Simulation summary

Ba1 Ga2 In2 [I4/mmm], external pressure of 2 GPa | r2SCAN+SOC | atomic volume: 24.9 Å^3/atom
magnesium phosphide (Mg₃P₂) [P3̄m1] | r²SCAN | atomic volume: 19.3 Å^3/atom; vs lab value: Mg3P2 (Pn-3m): volume 20.75 Å³/atom (diffraction)
Heusler Rh₂CuSn | LDA | atomic volume: 14.0 Å^3/atom; vs lab value: volume 14.51 Å³/atom (diffraction)
CsAu3S2 [P-3m1] | SevenNet-0 (machine-learned potential) | atomic volume: 32.8 Å^3/atom; vs lab value: volume 28.11 Å³/atom (diffraction)
RbKAuAs [P21/m] | r²SCAN | atomic volume: 31.2 Å^3/atom
silver aluminium selenide (AgAlSe₂) [R3̄m] | PBEsol | atomic volume: 19.4 Å^3/atom; vs lab value: AgAlSe2 (I-42d): volume 23.83 Å³/atom (diffraction)
Cs2NaAlF6 [Fm-3m] | MACE-MPA-0 (machine-learned potential) | atomic volume: 16.7 Å^3/atom; vs lab value: Cs2NaAlF6 (R-3m): volume 16.46 Å³/atom (diffraction)
Be2 Ge1 P3 Sb1 Si1 [P1] | MACE-MPA-0 (machine-learned potential) | atomic volume: 19.0 Å^3/atom
Hf3 S2 Se3 Te1 [P3m1], -2.4% (0001) biaxial strain | rVV10 | atomic volume: 24.7 Å^3/atom
Cr3 V8 W1 [C2/m] | MACE-MPA-0 (machine-learned potential) | atomic volume: 13.2 Å^3/atom
boron nitride (BN) [P6̄m2] | rev-vdW-DF2 | atomic volume: 8.9 Å^3/atom; vs lab value: BN (F-43m): volume 5.91 Å³/atom (diffraction)
Al1 Au1 S2 [P4₂/m] | rev-vdW-DF2 | atomic volume: 25.2 Å^3/atom
Si4Ge2SnC [Cm] | r²SCAN | atomic volume: 20.1 Å^3/atom
Pb3Si2Ge [Cm] | PBEsol | atomic volume: 29.9 Å^3/atom
Mn2 Nb1 Ti1 [P4/mmm] | PBEsol | atomic volume: 13.3 Å^3/atom
Cu1 Li1 Sc2 Se4 [I4̄2m] | vdW-DF2 | atomic volume: 27.2 Å^3/atom
Mg1 Se5 Sn2 Zn2 [R3m] | r²SCAN | atomic volume: 22.4 Å^3/atom
ordered BBr₀.₅I₂.₅ [Pm], external pressure of 2 GPa | rVV10 | atomic volume: 31.8 Å^3/atom
Ba2 H2 S1 [P3̄m1] | LDA | atomic volume: 24.3 Å^3/atom
MgCdS2 [P4/mmm] | rev-vdW-DF2 | atomic volume: 19.2 Å^3/atom
Al2 B3 N4 Sb1 [Imm2] | LDA | atomic volume: 10.3 Å^3/atom
Li2BaTiO4 [I-42m], +1.5% uniaxial strain along [001] | LDA | atomic volume: 12.6 Å^3/atom
WAs2 [P-6m2] | BEEF-vdW | atomic volume: 19.7 Å^3/atom
Cu1 P3 Si2 [Imm2], external pressure of 6 GPa | PET-OMAD-S (machine-learned potential) | atomic volume: 16.8 Å^3/atom